rock-salt rubidium hydride (Fm-3m, no. 225) by PBE+D3(BJ) => cell volume per atom 26.1 Å3/atom; vs measured: volume = 27.35 Å³/atom (298 K, diffraction)
Mn2SiMoO7 (Cm, no. 8) by MACE-MPA-0 (machine-learned potential) => cell volume per atom 13.3 Å3/atom
In8Co4Pr (I4/mmm, no. 139) by DFT (PBE) => cell volume per atom 19.3 Å3/atom
TiHf2CN2 (P-3m1, no. 164) by SevenNet-0 (machine-learned potential) => cell volume per atom 11.3 Å3/atom
TaScC2 (P6_3/mmc, no. 194) by PET-OMat-S (machine-learned potential) => cell volume per atom 11.8 Å3/atom
tetragonal CsO2 (I4/mmm) by AM05 => cell volume per atom 23.5 Å3/atom; vs measured: volume = 24.55 Å³/atom (diffraction)
VMo2WTe8 (Pm, no. 6) by r2SCAN+rVV10 => cell volume per atom 25.3 Å3/atom
TiRu2HfO8 (P4mm, no. 99) by DFT (PBEsol) => cell volume per atom 9.5 Å3/atom
Al2GaP3 (C222_1, no. 20) by GFN1-xTB (tight binding) => cell volume per atom 21.8 Å3/atom
ordered Ga0.5Al0.5N (P3m1, no. 156), (0001) biaxial strain, ε = -2% by DFT (PBEsol) => cell volume per atom 10.6 Å3/atom
Ge2Sn3SiN8 (Pm), -0.75% biaxial strain in the (100) plane by PET-MAD-S 1.6 (machine-learned potential) => cell volume per atom 14.0 Å3/atom
InGaAl5As7 (Cm) by GFN1-xTB (tight binding) => cell volume per atom 22.5 Å3/atom
ordered Sn0.5Si0.5O2 (P2_1, no. 4), uniaxial [100] strain of +2.4% by r2SCAN meta-GGA => cell volume per atom 14.8 Å3/atom
ordered Ge0.25Si0.75O2 (P3, no. 143) by SevenNet-0+D3(BJ) (machine-learned potential) => cell volume per atom 16.1 Å3/atom
HfTi2SiO8 (Pmmm), at 2.5 GPa by SevenNet-0 (machine-learned potential) => cell volume per atom 10.5 Å3/atom
CoFeCr2O6 (R3, no. 146), (11-20) biaxial strain, ε = -0.5% by SevenNet-0 (machine-learned potential) => cell volume per atom 10.2 Å3/atom